Computed values

crystal & space group & system & experiment & theory & remark & net moment [μB/atom] \\
\hline
Bi1 S2 Se2 V1 & No. 156 & - & - & r2SCAN+rVV10 & - & 0.16 \\
Al1 Cr4 Cu1 Te8 & No. 216 & under uniaxial strain of -2.4% in the [110] direction & - & PBE & - & 0.85 \\
Mn1 Na1 O4 Sb1 & No. 95 & - & - & PBE+U & - & 0.00 \\
Re1 S2 Se2 Ta1 & No. 187 & - & - & PBE+D3(BJ) & - & 0.05 \\
hexagonal Laves phase TiFe$_{2}$ & - & - & - & PBE & - & 0.88 \\
Cr2 Fe3 O8 & No. 64 & - & - & PBE+U & - & 0.77 \\
Fe2 O3 S3 Y2 & No. 115 & - & - & PW91 & - & 0.47 \\
Co3 Mn5 N2 & No. 25 & shear strain of +3.6% between the [010] and [100] directions & - & AM05 & doubtful & 0.75 \\
antiperovskite Co$_{3}$InN & - & AFM, alternating (111) planes & - & PBEsol & - & 0.00 \\
CoCO3 & R-3c & +3% uniaxial strain along [0001] & - & PBEsol & - & 0.00 \\
Li1 Ni1 O2 & No. 123 & - & - & PBEsol & - & 0.00 \\
Fe1 Hg4 In1 O7 & No. 194 & - & - & PBE+U & - & 0.39 \\
Co2 Cu3 & No. 166 & - & - & LAK & - & 0.73 \\
Co3 Ni3 Pt2 & No. 99 & - & - & PBEsol & - & 1.03 \\
Cu1 Ni1 & No. 221 & at a pressure of 12 GPa & - & PBEsol & - & 0.08 \\
CaMn2O4 & I41/a & - & - & PBEsol & not the ground state & 1.14 \\
Co1 Fe1 Mn1 & No. 107 & - & - & r2SCAN & - & 2.52 \\
Cu3Au-type MnNi$_{3}$ & - & - & saturation moment per atom 1.02 μB (Cu3Au type (L1_2)) & PBE & - & 1.22 \\
C1 Co6 Cr6 & No. 227 & - & - & PBE & - & 0.00 \\
TaVSe5 & P2/m & - & - & PBEsol & - & 0.09 \\
Ni3 Pd1 & No. 65 & - & Ni0.75Pd0.25 (alloy, Fm-3m): saturation moment per atom 0.59 μB & WC & - & 0.56 \\
O8 Ta3 V1 & No. 10 & - & - & PBE & - & 0.22 \\
CrSnO3 & R3 & - & - & r2SCAN & not the ground state & 0.01 \\
Al1 Co1 Ni1 & No. 156 & (10$\bar{1}$0) biaxial strain, ε$_{∥}$ = -2.25%, ε$_{⊥}$ = 0 & - & PBEsol & - & 0.23 \\